- rubidium yttrium fluoride Rb3YF6 (I4/mmm): r2SCAN0 volume per atom 23.4 A^3/atom [measured: volume 20.16 Å³/atom (diffraction)]
- BaSrY4O8 (Pmc21): HSE06 volume per atom 15.1 A^3/atom
- MnTeO4 (P2/c): r2SCAN+U volume per atom 11.8 A^3/atom
- copper gallium telluride CuGa5Te8 (P-42m): r2SCAN volume per atom 30.4 A^3/atom
- BiSc3(BO3)4 (R3): r2SCAN volume per atom 11.0 A^3/atom
- bismuth sulfide Bi5S7 (C2/m): r2SCAN volume per atom 26.4 A^3/atom
- mercury cadmium oxide HgCd2O3 (R-3m): r2SCAN volume per atom 15.1 A^3/atom
- La5Si3O13 (P63/m): r2SCAN0 volume per atom 14.1 A^3/atom
- calcium bismuth oxide CaBi4O9 (P2/c): HSE06 volume per atom 14.8 A^3/atom
- Sr4SeS3 (C2/m): r2SCAN+rVV10 volume per atom 28.0 A^3/atom
- sodium gallium oxide NaGaO2 (Pna21): r2SCAN volume per atom 13.1 A^3/atom [measured: volume 13.12 Å³/atom (diffraction)]
- copper magnesium indium selenide CuMg2InSe4 (Pmn21): r2SCAN volume per atom 25.5 A^3/atom
- Hf2Te3 (P63/mmc): r2SCAN+rVV10 volume per atom 28.9 A^3/atom
- Tl2Te3O7 (P-1): r2SCAN volume per atom 18.5 A^3/atom
- Fe8Al2Ge (C2/m): r2SCAN volume per atom 12.3 A^3/atom
- Mn-Fe compound Mn5Fe (Cmmm): r2SCAN volume per atom 13.5 A^3/atom
- potassium tantalum tungsten oxide KTaWO6 (Ima2): r2SCAN volume per atom 15.7 A^3/atom
- beryllium gallium oxide BeGa2O4 (Pnma): r2SCAN+U volume per atom 9.0 A^3/atom
- neodymium bismuth oxide NdBi3O6 (R3): r2SCANh volume per atom 16.3 A^3/atom
- copper cadmium fluoride CuCdF4 (I4/mcm): r2SCAN+U volume per atom 12.2 A^3/atom [measured: volume 12.21 Å³/atom (293 K, diffraction)]
- magnesium zinc arsenide MgZn2As2 (P-3m1): HSE06 volume per atom 19.2 A^3/atom
- Fe3Co4Al (P4/mmm): r2SCAN volume per atom 11.4 A^3/atom
- silver indium fluoride Ag6InF12 (R-3): r2SCAN volume per atom 14.8 A^3/atom
- Ag2MgSiSe4 (I-4): r2SCAN volume per atom 25.1 A^3/atom
- praseodymium chromium boride PrCrB4 (Pbam): r2SCAN volume per atom 10.7 A^3/atom
- magnesium titanium oxide MgTi2O4 (P41): r2SCAN+U volume per atom 11.2 A^3/atom
- K2SnP2 (Ibam): r2SCAN+rVV10 volume per atom 30.8 A^3/atom
- cadmium scandium oxide CdSc2O4 (Fd-3m): r2SCAN volume per atom 13.0 A^3/atom
- InGeTe3 (R-3): rev-vdW-DF2 volume per atom 31.9 A^3/atom
- sodium magnesium vanadium oxide NaMgVO4 (Pnma): r2SCAN+U volume per atom 11.8 A^3/atom
- Zr-Ir compound ZrIr (Cmcm): r2SCAN volume per atom 18.3 A^3/atom [measured: ZrIr (Pm-3m): volume 18.26 Å³/atom (diffraction)]
- tungsten silicide W2Si (Fddd): r2SCAN volume per atom 14.4 A^3/atom